DFT results

- TiTaCoSi2 in I-4m2, tetragonal: r2SCAN near-Fermi-level density of states (DOS, window half-width ≈ 0.2 eV) 0.617 states/eV per atom, near-EF spin polarization 29.14 %, largest local magnetic moment (spin contribution) 1.459 Bohr magnetons
- TiAl3-type TaPd3, biaxially strained by -0.5% in the (110) plane: EAM (force field) cell volume per atom 16 Å3/atom; vs expt.: unstrained TaPd3 (I4/mmm): volume = 15.01 Å³/atom (diffraction)
- AuCrS2 in P2/c: PET-OMat-S (machine-learned potential) (remark: not the ground state) K0 79 GPa
- InSbSSe2 in P3m1, trigonal, +1% [11-20] uniaxial strain, lateral dimensions fixed: rev-vdW-DF2 conduction-band effective mass 0.16 m0
- Ta3VMn4Co8 in Pm-3m, cubic, biaxially strained by +1% in the (111) plane: CHGNet 0.3.0 (machine-learned potential) strain energy 1.511 meV/atom, half-trace of the in-plane stress tensor (compression negative) 1.771 GPa
- FePbGe in Pbcm, orthorhombic: PBEsol near-Fermi-level density of states (DOS, window half-width ≈ 0.4 eV) 0.737 states/eV per atom, near-EF spin polarization -27.74 %, largest local magnetic moment (spin contribution) 1.697 Bohr magnetons, ΔE relative to the Ima2 configuration -61.25 meV/atom
- SbGa2Al4P7 in Imm2, orthorhombic: r2SCAN mass per unit volume 3.204 g/cm3, mean nearest-neighbor separation 2.393 Å, lattice parameter along the a axis 3.891 Å, b-axis length 3.893 Å, unit-cell parameter c 40.10 Å, mean distance between the antimony site and the 4 closest atoms 2.719 Å
- NbMo4Co in F-43m: PET-OMat-S (machine-learned potential) (remark: not the ground state) K0 186 GPa
- Ti3MoCo2 in P-3m1, trigonal: PBEsol calculated energy band gap 0.0 eV
- Al6C3N2 in R-3m, rhombohedral, under uniaxial strain of -1% in the [1-100] direction: HSE06 calculated energy band gap 0.2 eV
- TaSn3Se8 in P-3m1, trigonal, constrained to the TaSn3S8 lattice: r2SCAN+D3(BJ) near-Fermi-level density of states (DOS, window half-width ≈ 0.4 eV) 0.171 states/eV per atom
- C3H3P7S3 in P-1, triclinic: r2SCAN+D3(BJ) mass per unit volume 2.219 g/cm3, mean nearest-neighbor separation 1.671 Å, lattice parameter along the a axis 6.217 Å, b-axis length 8.740 Å, unit-cell parameter c 10.16 Å, average distance from the P site to its first coordination shell 1.968 Å